AuSeCl (P-1); HSE06+D3(BJ); m_e* 0.32 m₀
LaY3Sc4Sb4 (I4mm); rSCAN (remark: doubtful: it includes the strain energy of another functional's geometry); mixing enthalpy with respect to P4/nmm YScSb and P4/nmm LaScSb 14.58 meV atom⁻¹
Ta2NiIrPt2Zn2 (C222), +0.8% biaxial strain in the (001) plane; rev-vdW-DF2; N(E) within ~0.2 eV of E_F 0.625 states/eV per atom
Ge6SSeTe4 (P3m1), biaxially strained by -2% in the (0001) plane; LC-ωPBE; calculated energy gap 3.44 eV
HfPt3S8 (P-3m1); r2SCAN+D3(BJ) (remark: doubtful); lattice parameter c 21.23 Å
AlGaPSb (Cc); MS2 (remark: doubtful: it includes the strain energy of another functional's geometry); mixing enthalpy with respect to I-42d Al2PSb and I-42d Ga2PSb 2.196 meV atom⁻¹
InAl2B2N5 (Imm2), uniaxial strain ∥ [001]: -1.5%; DSH; calculated energy gap 4.26 eV
1T-TaS2 (P-3m1), -1.2% biaxial strain in the (0001) plane; DFT-LDA (remark: without LO-TO splitting); highest optical phonon frequency at Γ 388 cm⁻¹ [lab value: unstrained TaS2 (2H, P63/mmc): highest zone-centre phonon = 400 cm⁻¹ (Raman spectroscopy)]
La2AuZnAg2 (Cm); HSE06 hybrid DFT; N(E) within ~0.4 eV of E_F 0.590 states/eV per atom
Mg3BN3 (P4/mmm); r2SCAN meta-GGA; lowest zone-center optical phonon frequency (negative if imaginary) 152.3 cm⁻¹; average lattice thermal conductivity at 300 K 17.38 W m-1 K-1; basal-plane (⊥ c) lattice thermal conductivity at T = 300 K 19.45 W m-1 K-1; κ_ph ∥ c at 300 K 13.22 W m-1 K-1; orientation-averaged phonon thermal conductivity at 300 K for isotopically pure material 17.91 W m-1 K-1
YAlF6 (Fm-3m); r2SCAN meta-GGA; formation energy -4.17 eV atom⁻¹
SrAl (Cmcm); PET-MAD-S 1.6 (machine-learned potential); formation energy -0.23 eV atom⁻¹
CdSn4Se5 (I4/m); DFT (PBEsol); Hill-averaged shear modulus G_H 24.99 GPa; Young's modulus (Voigt–Reuss–Hill average) 65.16 GPa; second-order elastic constant C11 114.1 GPa; second-order elastic constant C12 40.91 GPa; second-order elastic constant C13 15.07 GPa; second-order elastic constant C33 128.3 GPa
In6Al2P5As3 (Cm); DFT-LDA; orientationally averaged effective hole mass (harmonic average) 0.110 m₀
AsSeBr (R3m), on the lattice of SbSeBr; rev-vdW-DF2; average nearest-neighbor distance 2.767 Å; mean bond length between the As site and its 6 nearest neighbours 2.802 Å
MgPb3Sn2Te6 (C2/m), P = 4 GPa; DFT (PBEsol); volume 29.2 A^3/atom
SrPtAuZn (R3m); r2SCAN meta-GGA; N(E) within ~0.2 eV of E_F 0.288 states/eV per atom; mean carrier speed at the Fermi energy 7.238 10⁵ m/s
Nb2W2CN3 (Pm); RPA@r2SCAN; formation energy -0.68 eV atom⁻¹
Mo2PtRh (I4/mmm); MACE-MPA-0 (machine-learned potential) (remark: without LO-TO splitting); highest optical phonon frequency at Γ 179 cm⁻¹
TiInSb (P4/nmm); PET-OMat-S (machine-learned potential); volume 22.2 A^3/atom
SnSi5 (Imm2); r2SCAN meta-GGA; lattice parameter along the a axis 3.966 Å; cell parameter along the b axis 11.91 Å; lattice parameter c 5.636 Å; density 3.233 g/cc; average nearest-neighbor distance 2.387 Å
Zn3Al (I4/mmm); r2SCAN meta-GGA; volume 14.9 A^3/atom
MoTeS4 (P2/m), +3% biaxial strain in the (100) plane, other dimensions held; optB88-vdW; magnetic moment 0.33 μB per atom
CrSnO4 (Cmmm); optB88-vdW+U; magnetic moment 0.33 μB per atom